First-principles data

PBE+U run on InCrO3 [Pna21], spins ferromagnetic finished: net magnetization = 0.60 μB per atom
DFT (PBEsol) run on rock-salt CdTe [Fm-3m] finished: second-order elastic constant C44 = 16.14 GPa, ν_H = 0.327, longitudinal wave speed c_L in a polycrystal = 3.409 km s⁻¹, isotropic aggregate V_S = 1.728 km s⁻¹, elastic-constant Debye temperature T_D = 191.9 K; vs expt.: CdTe (F-43m): Poisson's ratio 0.4; CdTe (zinc blende, F-43m): Debye temperature 163 K (from elastic constants); CdTe (zincblende, F-43m): longitudinal speed of sound 3.4 km/s (300 K), transverse speed of sound 1.7 km/s (300 K)
DFT (PBEsol) run on Mo₃WN₄ [#187], ε_[0001] = -3%, uniaxial finished: average lateral strain = 0.827 %
RPBE run on NiSi (nickel monosilicide) [#123] finished: calculated bandgap = 0.00 eV; vs expt.: NiSi (Pnma): band gap 0 eV (a metal, no gap)